At the DFT (PBEsol) level, ZrMoCS (P-6m2, #187) ((0001) in-plane biaxial strain of +0.5%) shows a volume of 14.0 Å^3/atom. When unstrained KNbO3 (P4mm) is measured, the volume is 12.98 Å³/atom (diffraction). According to MACE-MPA-0 (machine-learned potential), rhombohedral potassium niobate (-0.5% uniaxial deformation along [11-20]) has a volume of 13.7 Å^3/atom. Measurements on CsCl (Fm-3m) at ambient pressure find a volume of 43.24 Å³/atom (diffraction). According to PBE+D3(BJ), rock-salt cesium chloride (Fm-3m, #225) (under 4 GPa) has a volume of 35.3 Å^3/atom. Experiment gives Cd2Mn3O8 (C2/m) a volume of 11.22 Å³/atom (diffraction). According to DFT (LDA), Cd2Mn3O8 (C2/m) has a volume of 10.7 Å^3/atom. Measurements on AlSb (F-43m) find a volume of 28.86 Å³/atom (diffraction). According to MACE-MPA-0+D3(BJ) (machine-learned potential), wurtzite aluminum antimonide has a volume of 28.9 Å^3/atom. At the PET-OMat-S (machine-learned potential) level, Ti2ZrNbGe2Si6 (C222, #21) shows a volume of 15.5 Å^3/atom. At the DFT (PBE) level, Cd4SSeTe2 (Pm, #6) (under 1 GPa) shows a volume of 31.1 Å^3/atom. According to DFT (PBEsol), PbSn (R-3m, #166) has a volume of 28.3 Å^3/atom.